Task: estimate the PET-OMat-S (machine-learned potential) result for TaWRu6 (P4/mmm) (remark: without LO-TO splitting).
Answer: highest Γ-point phonon frequency 192 cm^-1

Task: estimate the PBE+D2 result for antifluorite Rb2Te (Fm-3m) (remark: without LO-TO splitting).
Answer: highest Γ-point phonon frequency 106 cm^-1

Q: What does PBEsol give for rutile-type calcium dibromide (P4_2/mnm, No. 136) (uniaxially strained by -1% along [110]) (remark: without LO-TO splitting)?
A: The highest Γ-point phonon frequency is 208 cm^-1.

Task: estimate the Tersoff (force field) result for CSi3 (P3m1) (remark: without LO-TO splitting).
Answer: highest Γ-point phonon frequency 858 cm^-1

Measurements on RbBr (Fm-3m) find a highest zone-centre phonon of 88 cm⁻¹ (film, far-infrared transmission).
Q: What does PBEsol give for rock-salt RbBr (Fm-3m) (remark: without LO-TO splitting)?
A: The highest Γ-point phonon frequency is 88 cm^-1.

Q: What does PET-OMat-S+D3(BJ) (machine-learned potential) give for antifluorite dilithium telluride (remark: without LO-TO splitting)?
A: The highest Γ-point phonon frequency is 321 cm^-1.

Task: estimate the MACE-MPA-0 (machine-learned potential) result for Li2PbSb2O7 (I4/mmm) (remark: without LO-TO splitting).
Answer: highest Γ-point phonon frequency 704 cm^-1

Q: What does PET-MAD-S 1.6 (machine-learned potential) give for rhombohedral Hf3Si3N8 (R-3m, No. 166) (remark: without LO-TO splitting)?
A: The highest Γ-point phonon frequency is 879 cm^-1.

In experiments on unstrained AlAs (zinc blende, F-43m), the highest zone-centre phonon is 363 cm⁻¹ (Raman).
Q: What does PBE give for zinc-blende aluminium arsenide (uniaxially strained by +1.2% along [001]) (remark: without LO-TO splitting)?
A: The highest Γ-point phonon frequency is 345 cm^-1.

Q: What does PET-OMat-S (machine-learned potential) give for orthorhombic Sc2AlP3 (scandium aluminum phosphide) (Immm, No. 71) (remark: without LO-TO splitting)?
A: The highest Γ-point phonon frequency is 338 cm^-1.

Q: What does BLYP give for wurtzite aluminum monophosphide (uniaxial [1-100] strain of +2%, laterally clamped) (remark: without LO-TO splitting)?
A: The highest Γ-point phonon frequency is 402 cm^-1.

Q: What does GFN1-xTB (tight binding) give for trigonal Al2InP2As (P3m1, No. 156) (remark: without LO-TO splitting)?
A: The highest Γ-point phonon frequency is 377 cm^-1.

Task: estimate the MACE-MPA-0 (machine-learned potential) result for orthorhombic ordered Sn0.25Si0.75O2 (Fmm2, No. 42) (remark: without LO-TO splitting).
Answer: highest Γ-point phonon frequency 1154 cm^-1

Task: estimate the PBEsol result for defect chalcopyrite mercury selenogallate (remark: without LO-TO splitting).
Answer: highest Γ-point phonon frequency 254 cm^-1

Q: What does MACE-MPA-0 (machine-learned potential) give for InGaB2N4 (Pm) (remark: without LO-TO splitting)?
A: The highest Γ-point phonon frequency is 1065 cm^-1.

Q: What does PET-OMat-S (machine-learned potential) give for zinc-blende FeN (F-43m) (+1.6% uniaxial strain along [110], other dimensions held) (remark: without LO-TO splitting)?
A: The highest Γ-point phonon frequency is 596 cm^-1.

Task: estimate the MACE-MPA-0 (machine-learned potential) result for monoclinic BiTaAs2O10 (Pm, No. 6) (remark: without LO-TO splitting).
Answer: highest Γ-point phonon frequency 823 cm^-1

Task: estimate the SevenNet-l3i5 (machine-learned potential) result for orthorhombic Sr2LaTaO6 (strontium lanthanum tantalum oxide) (Pmm2, No. 25) (remark: without LO-TO splitting).
Answer: highest Γ-point phonon frequency 754 cm^-1

Q: What does MACE-MPA-0 (machine-learned potential) give for orthorhombic CoFeF2Cl2 (Cmmm, No. 65) (remark: without LO-TO splitting)?
A: The highest Γ-point phonon frequency is 375 cm^-1.

Experimentally, unstrained LiNbO3 (R-3) has a highest zone-centre phonon of 738 cm⁻¹ (powder, Raman scattering).
Q: What does PBE give for rhombohedral lithium metaniobate (R3c, No. 161) (uniaxially strained by +2.4% along [11-20]) (remark: without LO-TO splitting)?
A: The highest Γ-point phonon frequency is 855 cm^-1.

As measured, unstrained Sc (P63/mmc) has a highest zone-centre phonon of 230.5 cm⁻¹ (inelastic neutron scattering).
Q: What does WC give for hcp scandium (P6_3/mmc, No. 194) ((10-10) in-plane biaxial strain of +2.25%) (remark: without LO-TO splitting)?
A: The highest Γ-point phonon frequency is 219 cm^-1.

Task: estimate the PBE result for tetragonal Sr2ZrTiO6 (strontium zirconium titanium oxide) (P4mm, No. 99) (remark: without LO-TO splitting).
Answer: highest Γ-point phonon frequency 781 cm^-1

Q: What does PET-OMAD-S (machine-learned potential) give for orthorhombic TaW3N4 (tantalum tungsten nitride) (Amm2, No. 38) (remark: without LO-TO splitting)?
A: The highest Γ-point phonon frequency is 552 cm^-1.

Q: What does PET-OMAD-S (machine-learned potential) give for orthorhombic HfNb3Si4 (hafnium niobium silicide) (Pmmm, No. 47) (remark: without LO-TO splitting)?
A: The highest Γ-point phonon frequency is 388 cm^-1.